Simulation summary

compound	symmetry	case	method	remark	formation enthalpy [eV/atom]	experimental value
HfSSe	P3m1	-	optB88-vdW	-	-1.66	-
In<sub>4</sub>GaSb<sub>3</sub>P<sub>2</sub>	Imm2	-	PET-MAD-S 1.6 (machine-learned potential)	-	-0.26	-
CdHg3Cl8	P-42m	-	r2SCAN+D3(BJ)	doubtful: it includes the strain energy of another functional's geometry	-0.87	-
TaMoCo<sub>6</sub>	P-6m2	-	r2SCAN	-	0.03	-
MoNbS2Se2	P3m1	-	r2SCAN	doubtful: it includes the strain energy of another functional's geometry	-0.95	-
SnSb<sub>2</sub>O<sub>6</sub>	R3	R3-type order, 45% pairs of dissimilar atoms	r2SCAN	-	-1.33	-
ordered Sc<sub>0.5</sub>In<sub>0.5</sub>N	P4/mmm	-	r2SCAN	-	-1.03	-
Cd<sub>2</sub>PI	-	2D sheet	PBE+D3(BJ)	doubtful: it includes the strain energy of another functional's geometry	-0.20	-
TaWN<sub>2</sub>	P-6m2	-	PET-OMat-S (machine-learned potential)	-	-0.69	-
Hf<sub>3</sub>P<sub>4</sub>	I-43d	-	PBEsol	-	-1.10	-
PtCu<sub>3</sub>	P2/m	-	PBE	-	-0.05	PtCu3 (Pm-3m): formation enthalpy = -43.2 kJ/mol
ZnCdGaSc3O8	R3m	-	r2SCAN+D3(BJ)	-	-2.85	-
NiNbSe<sub>4</sub>	-	2D sheet	PBEsol	-	-0.47	-
La<sub>2</sub>ScInO<sub>6</sub>	Fm-3m	-	PBE	doubtful: it includes the strain energy of another functional's geometry	-2.71	-
CaPbAl4Se8	P422	-	PBE	-	-1.00	-
ordered AlAs<sub>0.5</sub>Sb<sub>0.5</sub>	R3m	-	LDA	-	-0.29	-
PbCd<sub>2</sub>S<sub>3</sub>	Cmmm	-	PET-OMat-S (machine-learned potential)	-	-0.30	-
In<sub>3</sub>Ga<sub>2</sub>BN<sub>6</sub>	P3m1	-	PET-OMAD-S (machine-learned potential)	-	-0.10	-
CdSnS<sub>2</sub>	P4mm	-	SCAN	doubtful: it includes the strain energy of another functional's geometry	-0.33	-
TaSnSe<sub>4</sub>	P-3m1	-	SevenNet-0 (machine-learned potential)	doubtful: it includes the strain energy of another functional's geometry	-0.53	-
HgLi4GeO4	#12	-	SevenNet-0 (machine-learned potential)	-	-1.36	-
GeTe	P63/mmc	-	PBE	-	-0.03	GeTe (R3m): formation enthalpy = -33.5 kJ/mol
AgCuMn2Sb2	P-4m2	-	LDA	doubtful: it includes the strain energy of another functional's geometry	0.36	-
Ta<sub>2</sub>TiC<sub>2</sub>	R-3m	-	LDA	doubtful: it includes the strain energy of another functional's geometry	-0.85	-
Cd6S5Se	Cm	-	PBE	doubtful: it includes the strain energy of another functional's geometry	-0.64	-
CsTlH<sub>2</sub>	R-3m	-	PBE+SOC	doubtful: it includes the strain energy of another functional's geometry	0.10	-
Cd4SSe3	Cm	-	PBE	doubtful: it includes the strain energy of another functional's geometry	-0.62	-
Zr4CSb4	I4/mmm	-	PBEsol	-	0.03	-
Zn<sub>3</sub>Ga<sub>2</sub>O<sub>6</sub>	R3m	-	PBE	doubtful: it includes the strain energy of another functional's geometry	-1.63	-
CoCd<sub>5</sub>O<sub>6</sub>	P3m1	-	PBEsol	-	-0.92	-
SnO	Cmc2<sub>1</sub>	-	MACE-MPA-0 (machine-learned potential)	doubtful: it includes the strain energy of another functional's geometry	-1.28	SnO (P4/nmm): formation enthalpy = -286 kJ/mol, or -1.482 eV/atom (298 K)
GeSSe	-	sheet	r2SCAN	-	-0.19	-